Compound  Symmetry  Case  Functional  Result  observed
Mn5SiB2  I4/mcm  (213) surface  r2SCAN meta-GGA  surface energy 2.32 J/m²  -
Zn<sub>2</sub>Si<sub>2</sub>AsP<sub>3</sub>  C2, no. 5  -  HSE06 hybrid DFT  calculated least direct gap 1.88 eV; calculated band gap with spin-orbit coupling 1.86 eV  -
CdMgSi<sub>2</sub>P<sub>4</sub>  I-4, no. 82  (110) surface plane  r2SCAN meta-GGA  surface energy 0.86 J/m²  -
NbCsB<sub>2</sub>O<sub>6</sub>  Pmn2<sub>1</sub>, no. 31  -  HSE06 hybrid DFT  volume 14.9 Å³ per atom  volume = 14.58 Å³/atom (diffraction)